First-principles data

[DFT (PBEsol)] rhombohedral RbErS2 (rubidium erbium sulfide) (R-3m, #166), +2% uniaxial strain along [1-100]: unit-cell parameter c = 22.48 Å, density = 4.979 g/cm^3, average distance from each atom to its closest neighbor = 2.867 Å, shortest Rb–neighbor distance in the first coordination shell = 3.284 Å, maximum first-shell Rb–neighbour separation r_max = 3.294 Å, strain averaged over the two transverse directions = -0.624 % [measured: unstrained RbErS2 (R-3m): a = 4.026, c = 22.802 Å (293 K, diffraction)]
[PET-MAD-S 1.6 (machine-learned potential)] tetragonal CdSnZn2Te4 (cadmium tin zinc telluride) (I-4, #82): E_f = -0.4 eV per atom
[DFT (r2SCAN)] hexagonal Zr3InN2 (zirconium indium nitride) (P6_3/mmc, #194), at 16 GPa: lattice constant a = 3.174 Å, unit-cell parameter c = 19.85 Å, density = 7.987 g/cm^3, average distance from each atom to its closest neighbor = 2.367 Å, shortest Zr–neighbor distance in the first coordination shell = 2.239 Å, maximum first-shell Zr–neighbour separation r_max = 2.244 Å
[DFT (PBEsol)] triclinic ordered Hf0.25Zr0.75O2 (P1, #1), -0.75% biaxial strain in the (001) plane: hole effective mass (harmonic mean over directions) = 2.010 m_0, strain-induced change in total energy = 1.783 meV/atom, mean biaxial stress (tension positive) = -3.054 GPa